Computed values

TbCuS2 (space group P21/c) | HSE06 (remark: 4f levels left out) | theoretical least direct gap: 2.18 eV
Ca1 Ge2 S2 (space group P-3m1, #164) | r²SCAN with spin-orbit coupling | band gap by r2SCAN with spin-orbit coupling: 0.00 eV
scandium oxyfluoride (space group P-6m2, #187) | r2SCAN | bulk modulus: 131 GPa
zinc oxide (space group Fm-3m, #225), temperature: 300 | Boltzmann equation in PET-MAD, on a structure that the potential relaxed and DFT didn't | mean lattice thermal conductivity at 300 K by the Boltzmann equation in a learned potential: 10.97 W/(m K) | lattice thermal conductivity in its best direction at 300 K by the Boltzmann equation in a learned potential: 10.97 W/(m K) | lattice thermal conductivity in its worst direction at 300 K by the Boltzmann equation in a learned potential: 10.97 W/(m K) | ratio of the best direction's lattice thermal conductivity to the worst's at 300 K by the Boltzmann equation in a learned potential: 1.00 | mean lattice thermal conductivity with one isotope of each element at 300 K by the Boltzmann equation in a learned potential: 11.13 W/(m K) | mean width of the phonons, as a share of their frequency, at 300 K by the Boltzmann equation in a learned potential: 5.87 %; vs observed: ZnO (hexagonal, P63mc): thermal conductivity 54 W/(m K) (300 K, mean over crystal axes)
Ga1 Ge2 Sn2 (space group I-4, #82) | r²SCAN+rVV10 | shear modulus: 20 GPa | Young's modulus: 53 GPa
Cr1 O6 Ta1 Ti1 (space group P42nm, #102), gap: HSE06, wavelength: 193, thickness: 500 | r²SCAN with independent particles and HSE06's gap | absorption coefficient at 193 nm: 77.08 per μm | limiting solar efficiency of a film 500 nm thick: 0.3 % | electronic permittivity by independent particles: 5.16 | Abbe number: 21.9
F1 I1 O1 Sn2 (space group P21/c, #14) | r2SCAN | net magnetic moment: 0.00 μB/atom
Ta7 Ti3 (space group P2/m, #10) | PBEsol | shear modulus: 47 GPa | Young's modulus: 130 GPa
Nb1 O4 Sb1 (space group Pna21, #33) | HSE06 | volume: 13.7 Å³/atom; vs observed: volume 13.47 Å³/atom (diffraction)
Ta2V4O9 (space group C2/c) | r²SCANh | net magnetic moment: 0.00 μB/atom
Cu3 Mn1 (space group P63/mmc, #194) | r2SCAN | density: 8.26 g/cm³ | energy above competing phases: 35 meV/atom | cohesive energy: 3.74 eV/atom | states at Fermi level: 0.40 per eV per atom
Ag1 Al1 Mg2 S4 (space group Pmn21, #31) | r2SCAN | theoretical least direct gap: 3.29 eV
Tl8CaO5 (space group R-3m), carriers: both | HSE06 with spin-orbit coupling where it matters | mean electron effective mass: 0.57 m_e
Ti2InC MAX phase | r2SCAN | shear modulus: 107 GPa | Young's modulus: 254 GPa
low-temperature LaIr2Si2 | r2SCAN | volume: 17.7 Å³/atom; vs observed: volume 17.18 Å³/atom (diffraction)
Fe3 Ni1 Sb12 Yb1 (space group R-3, #148) | r2SCAN | bulk modulus: 92 GPa